Experimentally, NaYS2 (R-3m) has a volume of 22.49 Å³/atom (302 K, diffraction).
Task: estimate the r2SCAN+rVV10 result for NaYS2 (space group R-3m).
Answer: volume 22.3 Å^3/atom

Task: estimate the r²SCAN result for Rb4SnO4 (space group P-1).
Answer: net magnetic moment μ 0.00 μB/atom

Task: estimate the r2SCAN, averaged at 300 K result for TlSnF3 (space group R3c).
Answer: avg. mh* 2.42 m_0

Task: estimate the r²SCAN result for Ba2RhPt2 (space group Cmce).
Answer: enthalpy of formation -0.69 eV/atom